[r²SCAN] HfZrN2O (space group Cm), +1.5% biaxial strain in the (010) plane: lattice constant a = 13.89 Å, unit-cell edge length b = 3.233 Å, lattice constant c = 8.304 Å, ρ_calc = 8.527 g cm⁻³, mean nearest-neighbour distance = 2.139 Å, d_min(Hf–first shell) = 2.058 Å
[SCAN] platinum (space group Fm-3m): density of states N(E) averaged over approximately EF ± 0.2 eV = 1.627 states/eV per atom, average Fermi velocity = 4.747 10⁵ m/s, shear modulus (VRH average) = 38.75 GPa, polycrystalline Young's modulus (Hill) = 111.4 GPa, elastic constant C11 = 350.9 GPa, elastic constant C12 = 269.7 GPa [experiment: shear modulus 60.9 GPa (annealed), Young's modulus 171 GPa (fcc, 293 K, static), C11 347 GPa (cubic, single crystal, 298 K), C12 245.8 GPa (single crystal, 300 K, inelastic X-ray scattering)]
[rev-vdW-DF2] α-elemental tin (space group Fd-3m): B0 = 38 GPa [experiment: bulk modulus 43 GPa (diamond cubic (alpha))]
[SCAN] Nb2O9Pb4 (space group P-3m1), pressure: 4 GPa: hole eff. mass (directional harmonic avg.) = 1.606 m₀
[r²SCAN+rVV10] Al3As2P (space group P3m1): average volume per atom = 21.9 Å3/atom
[PET-OMat-S (machine-learned potential)] indium gallium zinc oxide (space group R3m), +2.4% (0001) biaxial strain: average volume per atom = 12.5 Å3/atom
[PET-OMAD-S (machine-learned potential)] β′-AgZn (space group Pm-3m): average volume per atom = 15.1 Å3/atom [experiment: volume 15.72 Å³/atom (diffraction)]
[PBEsol] Mn2CoSb (space group F-43m): lattice constant a = 5.901 Å, ρ_calc = 9.390 g cm⁻³, mean nearest-neighbour distance = 2.555 Å [experiment: a = 5.904 Å (polycrystal, powder XRD)]
[PBEsol] ilmenite-type MnNiO3, +1.6% (0001) biaxial strain: magnetization M = 0.20 Bohr magnetons per atom [experiment: unstrained MnNiO3 (ilmenite, R-3): saturation moment per atom 0.14 μB (approximate, per formula unit)]
[LDA] Mo2SSe3 (space group Imm2), +1% biaxial strain in the (010) plane: hole eff. mass (directional harmonic avg.) = 0.766 m₀, ΔE vs. the undeformed cell = 2.977 meV atom⁻¹, mean in-plane normal stress in the tension-positive convention = 2.429 GPa
[LDA] Mo2NbS8W (space group P3m1) (remark: doubtful: it includes the strain energy of another functional's geometry): heat of formation = -1.11 eV atom⁻¹
[SevenNet-l3i5 (machine-learned potential)] HfNbO8TiZr (space group I-4), +1.2% (001) biaxial strain: ΔE vs. the undeformed cell = 3.879 meV atom⁻¹, mean in-plane normal stress in the tension-positive convention = 4.537 GPa
[r²SCAN+D3(BJ)] Pt3Se5Te (space group P3m1), +0.8% (0001) biaxial strain: computed E_gap = 0.00 eV
[PBEsol] CSn7 (space group Amm2): density of states N(E) averaged over approximately EF ± 0.2 eV = 0.287 states/eV per atom
[PET-OMat-S (machine-learned potential)] ordered Sn0.5Ge0.5O2 (space group Cmmm), +1% (001) biaxial strain: ΔE vs. the undeformed cell = 1.980 meV atom⁻¹, mean in-plane normal stress in the tension-positive convention = 2.765 GPa
[PBE] AsGa3PSb (space group P3m1), in the unit cell of In3PAsSb (remark: doubtful: the k-mesh, or the interpolation on it, may be too coarse): isotropic aggregate VS = 2.215 km s⁻¹, Debye temperature from elastic wave velocities = 229.5 K